Calculations on GaAlSb2 (No. 115) (+2.25% biaxial strain in the (001) plane, other dimensions held) with PET-OMat-S+D3(BJ) (machine-learned potential) yield a strain-induced change in total energy of 10.22 meV/atom and a mean in-plane stress σ∥ (positive = tensile) of 2.412 GPa.
With AM05, we obtain for AlNbCN (No. 156) an electronic DOS in a window of about ±0.2 eV centered on the Fermi energy of 0.629 states/eV per atom and an average band velocity magnitude at EF of 2.326 10⁵ m/s.
With MACE-MPA-0 (machine-learned potential), we obtain for rock salt scandium phosphide (No. 225) (at 4 GPa) an atomic volume of 18.1 Å^3/atom. In experiments on ScP (Fm-3m) at ambient pressure, the volume is 18.74 Å³/atom (diffraction).
Calculations on InGaN2 (P3m1) with r2SCAN yield a formation energy from the elements of -0.28 eV atom⁻¹.